Simulation summary

β-Si₃N₄ (#176), +1.6% equibiaxial strain in (112̄0), other strain components zero
functional: LDA
calculated lowest direct band-gap energy E_dir: 4.147 eV
observed: unstrained Si3N4 (γ, spinel, Fd-3m): band gap 5.05 eV (direct)

ordered K₁.₅Li₀.₅O (#224), at 12 GPa
functional: r2SCAN
calculated lowest direct band-gap energy E_dir: 2.657 eV

rock salt MgO, biaxially strained by -1.6% in the (111) plane
functional: GW (G₀W₀@PBE)
calculated lowest direct band-gap energy E_dir: 7.152 eV
observed: unstrained MgO (Fm-3m): band gap 7.8 eV

InGaAs2 (P-4m2), on the lattice of InGaP2
functional: PBE0
calculated lowest direct band-gap energy E_dir: 1.845 eV
observed: Ga0.5In0.5As (alloy, F-43m): band gap 0.72 eV (polycrystal, 300 K, direct, n = 5e16 to 2.5e18 cm-3, photoconductivity)

In₂AlN₃ (#156)
functional: PBE+D3
calculated lowest direct band-gap energy E_dir: 0.243 eV

ordered Sc₀.₄In₀.₄Al₀.₂N (#44)
functional: mBJ
calculated lowest direct band-gap energy E_dir: 2.456 eV

AlB₃N₂As₂ (#25)
functional: LDA
calculated lowest direct band-gap energy E_dir: 0.977 eV

Cd₃Mg₃S₅Te (#156)
functional: PBE
calculated lowest direct band-gap energy E_dir: 0.296 eV